Sb2Se2Te in R-3m, -1% biaxial strain in the (0001) plane by hybrid DFT (HSE06) -> computed smallest direct gap 0.441 eV
monoclinic ordered Sn0.75Ge0.25O in #8, at 3 GPa by DFT-PBEsol -> computed smallest direct gap 1.516 eV
tetragonal ordered Mg0.5Zn0.5Te in #115, +2.4% biaxial strain in the (110) plane, other dimensions held by HSE06@PBE -> computed smallest direct gap 2.009 eV
Ga4PN3 in P-43m by hybrid DFT (HSE06) -> computed smallest direct gap 0.723 eV
GeAs2STe3, isolated sheet by RPBE -> computed smallest direct gap 0.230 eV
monoclinic Sn4Hf3GeN8 in #6, +1% biaxial strain in the (100) plane by DFT (LDA) -> computed smallest direct gap 1.665 eV
MgTe in Fm-3m by DFT-PBE -> computed smallest direct gap 2.105 eV; vs observed: MgTe (F-43m): band gap 3.5 eV (quoted in the Experimental column of Table 1)
trigonal magnesium cadmium zinc oxide (MgCd2Zn3O6) in #156 by hybrid DFT (HSE06) -> computed smallest direct gap 1.437 eV
t-Se by SCAN -> computed smallest direct gap 1.437 eV; vs observed: smallest direct gap 1.95 eV (at an unstated temperature)
tetragonal Ba3In2O5Cl2 in #139 by HSE06+D3(BJ)-ATM -> computed smallest direct gap 4.041 eV
orthorhombic AlB3N4 in #38, at 1.5 GPa by GFN1-xTB (tight binding) (remark: doubtful: it relaxed to a cell whose proportions differ from the given one's by over 8%) -> computed smallest direct gap 1.336 eV
monoclinic Ga2O3 by HSE06@PBE -> computed smallest direct gap 4.024 eV; vs observed: smallest direct gap 4.9 eV (β, ARPES)
hexagonal calcium gallium phosphide (CaGa2P2) in #194 by HSE06@PBE -> computed smallest direct gap 1.350 eV
tetragonal tin zirconium oxide (SnZrO3) in #99 by HSE06@PBE -> computed smallest direct gap 3.023 eV
alpha-cristobalite GeO2 in #92, -0.5% uniaxial strain along [110] by PBE0@PBE -> computed smallest direct gap 6.079 eV; vs observed: unstrained GeO2 (rutile, P42/mnm): band gap 4.68 eV
monoclinic ordered Sc0.75In0.25N in #11 by rev-vdW-DF2 -> computed smallest direct gap 0.913 eV